First-principles data

rock-salt HfC
functional: PET-OMat-S (machine-learned potential)
volume per atom: 12.5 Å^3/atom

NiPtW (space group Imm2, #44)
functional: MACE-MPA-0 (machine-learned potential)
volume per atom: 14.1 Å^3/atom

NbP (space group I4_1md, #109)
functional: PET-OMAD-S (machine-learned potential)
volume per atom: 15.6 Å^3/atom

C4Si (space group R-3m)
functional: PET-OMAD-S (machine-learned potential)
volume per atom: 7.5 Å^3/atom

Al2CO (space group R3m, #160)
functional: PBE+D3(BJ)
volume per atom: 11.4 Å^3/atom

PbSi5Ge3C3 (space group Cm)
functional: r2SCAN
volume per atom: 16.7 Å^3/atom

HgCdSSe (space group R3m, #160)
functional: PET-OMat-S (machine-learned potential)
volume per atom: 28.4 Å^3/atom

Sn2GeSeTe2 (space group P3m1, #156)
functional: PBEsol
volume per atom: 27.9 Å^3/atom

MgCd2Se3 (space group I-4m2, #119)
functional: PET-OMat-S+D3(BJ) (machine-learned potential)
volume per atom: 27.7 Å^3/atom

AlIn2As2Sb (space group P3m1, #156)
functional: PBEsol
volume per atom: 28.4 Å^3/atom

1T-TiTe2 (space group P-3m1)
functional: LDA
volume per atom: 25.4 Å^3/atom
expt.: volume = 26.76 Å³/atom (diffraction)

ZrSiN2O (space group Cm, #8)
functional: LDA
volume per atom: 14.0 Å^3/atom

SnGe2S2O4 (space group P1)
functional: r2SCAN
volume per atom: 17.9 Å^3/atom

W6C5 (space group C2/m, #12)
functional: PBEsol
volume per atom: 10.8 Å^3/atom

Ga3Nb3N8 (space group P-6)
functional: SevenNet-l3i5 (machine-learned potential)
volume per atom: 15.0 Å^3/atom

HgPtPdTe3 (space group C2/m, #12)
functional: PW91
volume per atom: 25.6 Å^3/atom

Os3BeMn4Ti8 (space group Pm-3m, #221)
functional: PET-OMat-S (machine-learned potential)
volume per atom: 13.9 Å^3/atom

Cd6Te4SSe (space group Cm, #8)
functional: PBEsol
volume per atom: 31.5 Å^3/atom

γ-InSe (space group R3m)
functional: SevenNet-0+D3(BJ) (machine-learned potential)
volume per atom: 29.8 Å^3/atom

BiSb (space group P2/c, #13)
functional: PBEsol
volume per atom: 32.4 Å^3/atom

RuNbO4 (space group P2_1/c, #14)
functional: PBE
volume per atom: 10.4 Å^3/atom

AlLaTe3 (space group I-4m2, #119)
functional: PET-MAD-S 1.6 (machine-learned potential)
volume per atom: 37.5 Å^3/atom

CaMgF4 (space group P4/mmm)
functional: MACE-MPA-0 (machine-learned potential)
volume per atom: 12.2 Å^3/atom

Mo2Si3C5 (space group Imm2, #44)
functional: PBEsol
volume per atom: 11.3 Å^3/atom